compound	space group	observed	functional	cell volume per atom [Å3/atom]
GaCuBa$_2$S$_4$	P2$_1$/m	-	r2SCAN meta-GGA	24.4
V$_4$Ag$_2$CaO$_{12}$	P4/nbm	-	r2SCAN meta-GGA	14.0
BiSrSe$_2$F	P4/nmm	-	r²SCAN+rVV10	24.9
Ba(O$_2$)$_2$ (barium superoxide)	C2/c	-	r2SCAN meta-GGA	14.4
Sr$_3$PBr$_3$	I4$_1$32	-	r²SCAN+rVV10	33.9
Er$_2$Cs$_3$Br$_9$	R-3c	volume = 35.51 Å³/atom (diffraction)	r²SCAN+rVV10	35.5
barite-type barium chromate	-	volume = 15.38 Å³/atom (diffraction)	r2SCAN meta-GGA	15.4
AuPdF$_6$	P2$_1$/c	-	r²SCAN+rVV10	13.6
GdNbO$_4$ (gadolinium niobate)	P2/c	-	r2SCAN meta-GGA	12.6
CuLaBaS$_3$	Pnma	-	r2SCAN meta-GGA	23.8
Pb$_2$CrO$_5$ (basic lead chromate)	C2/m	volume = 16.03 Å³/atom (diffraction)	r2SCAN meta-GGA	16.2
Ga$_2$Yb	P6$_3$/mmc	volume = 20.60 Å³/atom (293 K, diffraction)	r2SCAN meta-GGA	20.1
V$_4$NiS$_8$	C2/m	-	r2SCAN meta-GGA	16.9
Li2O2	C2/m	Li2O2 (P63/mmc): volume = 8.37 Å³/atom (diffraction)	r2SCAN meta-GGA	8.8
PbICl	Pnma	-	r²SCAN+rVV10	30.1
AgPt$_2$Sr$_5$	I4/mcm	-	r2SCAN meta-GGA	32.3